Calculated properties

Q: What does r²SCAN give for WMo6Be6B8 [P63/m, hexagonal]?
A: The shear modulus μ is 215 GPa and the Young's modulus (Y) is 510 GPa.

Q: What does r²SCAN give for TiCu5In2 [P4/mmm]?
A: The shear modulus μ is 40 GPa and the Young's modulus (Y) is 107 GPa.

Q: What does r2SCAN+U give for FeGa3O6 [P21/m, monoclinic]?
A: The shear modulus μ is 76 GPa and the Young's modulus (Y) is 200 GPa.

Q: What does r2SCAN+rVV10 give for Hf2ZrGe3Sb2Te [P4/nmm]?
A: The shear modulus μ is 70 GPa and the Young's modulus (Y) is 171 GPa.

Q: What does r²SCAN give for RhIr8 [I4/mmm]?
A: The shear modulus μ is 232 GPa and the Young's modulus (Y) is 576 GPa.

Task: estimate the r²SCAN result for Ca4La4IrPd31Al8 [Pmmm, orthorhombic].
Answer: shear modulus μ 49 GPa and Young's modulus (Y) 129 GPa

Task: estimate the r²SCAN result for Co2TiGe [Fm-3m, cubic].
Answer: shear modulus μ 99 GPa and Young's modulus (Y) 255 GPa

Q: What does r²SCAN give for AgCuBeGeS4 [I-4, tetragonal]?
A: The shear modulus μ is 32 GPa and the Young's modulus (Y) is 85 GPa.

Task: estimate the r²SCAN result for Th5N6H2 [R-3m, rhombohedral].
Answer: shear modulus μ 52 GPa and Young's modulus (Y) 139 GPa

Q: What does r2SCAN+rVV10 give for NbReO6 [P-421m, tetragonal]?
A: The shear modulus μ is 49 GPa and the Young's modulus (Y) is 120 GPa.

Q: What does r²SCAN give for BaIrSn2Ge [I4mm]?
A: The shear modulus μ is 38 GPa and the Young's modulus (Y) is 96 GPa.

Q: What does r²SCAN give for inverse spinel MgFe2O4 [Imma, orthorhombic]?
A: The shear modulus μ is 82 GPa and the Young's modulus (Y) is 215 GPa.
In experiments on MgFe2O4 (alloy, Fd-3m), the shear modulus is 80.1 GPa (ultrasonics at 300 MPa).

Task: estimate the r²SCAN result for Nd2MgSiO6 [R-3, rhombohedral].
Answer: shear modulus μ 101 GPa and Young's modulus (Y) 257 GPa

Task: estimate the r2SCAN+rVV10 result for ordered Cd1.5Zn3.5Cl8 [Pm, monoclinic].
Answer: shear modulus μ 10 GPa and Young's modulus (Y) 26 GPa

Q: What does r²SCAN give for GaS [R3m]?
A: The shear modulus μ is 17 GPa and the Young's modulus (Y) is 42 GPa.

Task: estimate the r2SCAN+rVV10 result for Sr3SnF2 [Cmcm, orthorhombic].
Answer: shear modulus μ 22 GPa and Young's modulus (Y) 56 GPa

Task: estimate the r²SCAN result for PbO [Ibam].
Answer: shear modulus μ 11 GPa and Young's modulus (Y) 27 GPa

Task: estimate the GGA-PBEsol result for Ba2Os2Cu4P5 [I4/mmm, tetragonal].
Answer: shear modulus μ 44 GPa and Young's modulus (Y) 114 GPa

Task: estimate the r²SCAN result for SrTi3O7 [P21/m].
Answer: shear modulus μ 68 GPa and Young's modulus (Y) 176 GPa

Task: estimate the r²SCAN result for YAlHf2O7 [Cmcm].
Answer: shear modulus μ 124 GPa and Young's modulus (Y) 315 GPa

Q: What does r2SCAN+rVV10 give for KSc12Te15 [P-62m, hexagonal]?
A: The shear modulus μ is 17 GPa and the Young's modulus (Y) is 42 GPa.

Task: estimate the r²SCAN result for Zr3C2As2 [R-3m, rhombohedral].
Answer: shear modulus μ 112 GPa and Young's modulus (Y) 273 GPa

Task: estimate the r²SCAN result for RhInSn2 [Cmce, orthorhombic].
Answer: shear modulus μ 39 GPa and Young's modulus (Y) 99 GPa

Task: estimate the r²SCAN result for Ac2O2Te [I4/mmm, tetragonal].
Answer: shear modulus μ 33 GPa and Young's modulus (Y) 86 GPa